First-principles data

VWZr (Imma) by r²SCAN+rVV10 -> density of electronic states g(E) within roughly 0.2 eV on either side of the Fermi level 1.199 states/eV per atom
tin dibromide (P4₂/mnm) by evGW0@PBEsol -> calculated band gap 2.39 eV; vs experiment: SnBr2 (Pnma): band gap 3.5 eV (single crystal, 300 K, optical absorption)
Pb4SnS2Se3 (R-3m) by r²SCAN+rVV10 -> E_form -0.65 eV per atom
CrPd₆Rh (P4/mmm) by SevenNet-l3i5 (machine-learned potential) -> average volume per atom 15.0 Å³/atom
Cd₂HgTe₄Zn (Cm), under +1.5% shear between [001] and [010] by HSE -> calculated smallest direct gap 1.107 eV, ΔE vs. the undeformed cell 0.446 meV/atom, shear stress σ_s 0.281 GPa
CoCu₂Hf₂IrSc₂ (P4̄m2), biaxial ε_∥ = +3%, (100) plane by GGA-PBEsol -> density of electronic states g(E) within roughly 0.2 eV on either side of the Fermi level 0.760 states/eV per atom, ΔE vs. the undeformed cell 18.41 meV/atom, mean in-plane stress σ_∥ (positive = tensile) 5.816 GPa
Cs₂O₃S (P3̄m1) by GGA-PBEsol -> E_form -1.81 eV per atom; vs experiment: Cs2O3S (phase not stated): formation enthalpy -1134.7 kJ/mol (single crystal, 298 K)
Ge2ZrSnO6 (Pm) by PBE0@PBE -> calculated band gap 4.17 eV
Sr3Fe3Si2NbO14 (P321), spins parallel by r²SCAN -> magnetic moment 0.65 μB per atom
AuPd₃Ta₄ (Pm) by r²SCAN -> smallest first-neighbour distance of gold 2.715 Å, distance from gold to the furthest atom in its first coordination sphere 2.798 Å
Ru₆TaTi₅ (Cmmm), biaxial ε_∥ = -1%, (100) plane by PET-OMat-S (machine-learned potential) -> average volume per atom 14.7 Å³/atom
cadmium niobate (C2/m), at the lattice parameters of Ca₂Nb₂O₇ by SCAN -> calculated band gap 3.64 eV